Calculated properties

According to r2SCAN, Si at the Sn position in wurtz-stannite Ag2CdSnS4 (1/4 substitution) has a unit cell dimension a of 7.950 Å, a b-axis lattice constant of 7.168 Å, a c of 6.733 Å, an average bond length at the dopant site (4 nearest neighbors) of 2.146 Å and a lattice volume change on a per-atom basis of -2.488 %.

At the rev-vdW-DF2 level, a nanosheet of Bi2Sb2S3Se3 [Pmc2_1, no. 26] (thickness 1 layer) shows a theoretical VBM–CBM gap of 0.93 eV.

According to PBEsol, Cd at the vanadium position in CaV2O6 [C2/m, no. 12] (1/6 substitution) has a ΔE_sub of 11.19 eV.

At the r2SCAN+rVV10 level, Ni at the Ga position in Ga2Te5 [I4/m, no. 87] (1/8 substitution) shows a theoretical largest gap near EF of 0.633 eV and a theoretical energy separation between the highest filled and lowest empty states of 0.076 eV. When Ga2Te5 (I4/m) is measured, the smallest direct gap is 1.36 eV (film, optical absorption corrected for scattering).

According to r2SCAN, a (110) slab of Rh5Pt3 [P4/mmm, no. 123] (7.7 Å thick layer) has a theoretical VBM–CBM gap of 0.00 eV.

At the PBEsol level, a (100) slab of ZnO [Pnma, no. 62] (14.2 Å thick layer) shows an IP of 5.97 eV. When ZnO (P63mc) is measured, the ionisation energy is 8 eV (approximate).

At the HSE06 level, Pd at the Pt position (site 2 of 2) in La3IrPt2 [C2/m, no. 12] (1/12 substitution) (remark: doubtful: it includes the strain energy of another functional's geometry) shows a ΔE_sub of 0.65 eV.

At the r2SCAN level, the neutral Ga vacancy (site 1 of 4) in Ga6N5P [R3, no. 146] (24 atoms per supercell) shows a theoretical energy separation between the highest filled and lowest empty states of 0.000 eV.

According to PET-OMat-S (machine-learned potential), ordered Hf0.2Ti0.8C [C2/m, no. 12] has a Hill shear modulus of 156.5 GPa, an E_VRH of 385.4 GPa, a Poisson's ratio from the Hill-averaged bulk and shear moduli of 0.231, a polycrystalline longitudinal elastic wave velocity vl of 8.196 km s⁻¹, a polycrystalline transverse sound velocity of 4.847 km s⁻¹ and a ΘD (elastic) of 725.1 K.

At the PBEsol level, a (11-20) slab of Ti4SnBiN2 [P-6m2, no. 187] (4.8 Å thick layer) shows a surface energy γ of 1.55 J/m².

At the HSE06 level, the (100) surface of CaMg5Cu2 [Immm] (10.2 Å film) shows a work function Φ of 3.48 eV.

At the HISS level, a (010) slab of RhAsS [Pmn2_1, no. 31] (9.4 Å thick layer) shows a theoretical VBM–CBM gap of 0.00 eV. Experiment gives bulk RhAsS (phase not stated) a band gap of 1.2 eV.